Computed values

YZrN$_2$ [R$\bar{3}$m, no. 166], Nb atom occupying a Zr lattice site (Nb$_\text{Zr}$), 1/7 substitution by HSE06 hybrid DFT → D(E) averaged from about 0.4 eV below to about 0.4 eV above E$_F$ 0.179 states/eV per atom
ScCoGa$_3$ [Pm$\bar{3}$m, no. 221], Li atom occupying a Ga lattice site (Li$_\text{Ga}$) (14-fold site), 1/18 substitution by r²SCAN+SOC → D(E) averaged from about 0.4 eV below to about 0.4 eV above E$_F$ 0.461 states/eV per atom
NaZr2AsTe2 [R-3m], neutral Te interstitial, 24-atom cell by rev-vdW-DF2 → D(E) averaged from about 0.4 eV below to about 0.4 eV above E$_F$ 0.304 states/eV per atom
Zr$_6$IrSb$_2$ [P31m, no. 157], neutral antisite Zr on the Sb sublattice (Zr$_\text{Sb}$), 27-atom supercell by HSE06 hybrid DFT → D(E) averaged from about 0.4 eV below to about 0.4 eV above E$_F$ 0.663 states/eV per atom
VNbMo$_2$O$_{10}$ [P4mm, no. 99] by rMS-RPBEl → D(E) averaged from about 0.4 eV below to about 0.4 eV above E$_F$ 0.255 states/eV per atom, spin polarization ratio near the Fermi energy -10.36 %, highest spin moment of any atom 0.839 μ_B
Ti$_8$Ta$_2$C$_5$ [P$\bar{1}$, no. 2] by r²SCAN+SOC → D(E) averaged from about 0.4 eV below to about 0.4 eV above E$_F$ 0.629 states/eV per atom
SrHfP$_2$ [R3m, no. 160] by DFT (PBEsol) → D(E) averaged from about 0.4 eV below to about 0.4 eV above E$_F$ 0.201 states/eV per atom
V$_8$W$_5$ [R$\bar{3}$m, no. 166], neutral missing W atom (Va$_\text{W}$) (15-fold site), 52-atom supercell by v2-sregTM → D(E) averaged from about 0.4 eV below to about 0.4 eV above E$_F$ 0.976 states/eV per atom
La$_3$Pt$_2$ [R$\bar{3}$, no. 148] by MS0 → D(E) averaged from about 0.4 eV below to about 0.4 eV above E$_F$ 0.908 states/eV per atom
RuSn2 [I4/mcm], Ti substituting for Sn, 1 in 16 by r2SCAN meta-GGA → D(E) averaged from about 0.4 eV below to about 0.4 eV above E$_F$ 0.590 states/eV per atom
V$_2$Cr$_3$ [I4/mmm, no. 139], Zr atom occupying a vanadium lattice site (Zr$_\text{V}$), 1/10 substitution by DFT (PBEsol) → D(E) averaged from about 0.4 eV below to about 0.4 eV above E$_F$ 0.845 states/eV per atom
B2 NiAl [Pm$\bar{3}$m, no. 221], Hf atom occupying an Al lattice site (Hf$_\text{Al}$), with 6.25% hafnium by HSE06 hybrid DFT → D(E) averaged from about 0.4 eV below to about 0.4 eV above E$_F$ 0.302 states/eV per atom
AlB2-type TiB2 [P6/mmm], Al substituting for Ti, 1 in 8 by MS0 → D(E) averaged from about 0.4 eV below to about 0.4 eV above E$_F$ 0.128 states/eV per atom
TiCoSi [P4/nmm, no. 129] by DFT-LDA (remark: doubtful: the average over energy may be far from the value at the Fermi level itself, and can even change the other way) → D(E) averaged from about 0.4 eV below to about 0.4 eV above E$_F$ 0.758 states/eV per atom
1T-PtSe$_2$, neutral N interstitial (N$_\text{i}$), 27-atom supercell by optB86b-vdW → D(E) averaged from about 0.4 eV below to about 0.4 eV above E$_F$ 0.233 states/eV per atom
SrLa$_2$Ir$_6$Si$_6$ [Fmmm, no. 69] by N12 → D(E) averaged from about 0.4 eV below to about 0.4 eV above E$_F$ 0.372 states/eV per atom
hexagonal MnFeP [P-62m] by HSE06 hybrid DFT → D(E) averaged from about 0.4 eV below to about 0.4 eV above E$_F$ 0.236 states/eV per atom, spin polarization ratio near the Fermi energy 40.59 %, highest spin moment of any atom 3.595 μ_B; vs lab value: MnFeP (Pnma): ordered moment 2.6 μB (for Mn)
YGaAl$_2$ [P4/mmm, no. 123], In atom occupying an Al lattice site (In$_\text{Al}$), 1/16 substitution by r²SCAN+rVV10 → D(E) averaged from about 0.4 eV below to about 0.4 eV above E$_F$ 0.318 states/eV per atom
NaCl-type InTe by MS-B86bl → D(E) averaged from about 0.4 eV below to about 0.4 eV above E$_F$ 0.439 states/eV per atom
NbPd$_2$ [Immm, no. 71] by HSE06 hybrid DFT → D(E) averaged from about 0.4 eV below to about 0.4 eV above E$_F$ 0.496 states/eV per atom
Sr2Rh4Sn3Sb [C222], Ga substituting for Sn (5-fold site), 1 in 9 by HISS → D(E) averaged from about 0.4 eV below to about 0.4 eV above E$_F$ 0.354 states/eV per atom
Ni$_3$O$_4$ [I4$_1$/amd, no. 141] by optPBE-vdW (remark: doubtful: the run may have ended in a false, metastable or unconverged electronic or spin state) → D(E) averaged from about 0.4 eV below to about 0.4 eV above E$_F$ 0.655 states/eV per atom, highest spin moment of any atom 0.000 μ_B
AsP$_3$ [R3m, no. 160], Si atom occupying an As lattice site (Si$_\text{As}$), 1/16 substitution by r²SCAN+D3(BJ) → D(E) averaged from about 0.4 eV below to about 0.4 eV above E$_F$ 0.140 states/eV per atom
Nb3TiC2Sn2 [P3m1], neutral C vacancy (next to 6 Nb), 32-atom cell by HSE06 hybrid DFT → D(E) averaged from about 0.4 eV below to about 0.4 eV above E$_F$ 0.426 states/eV per atom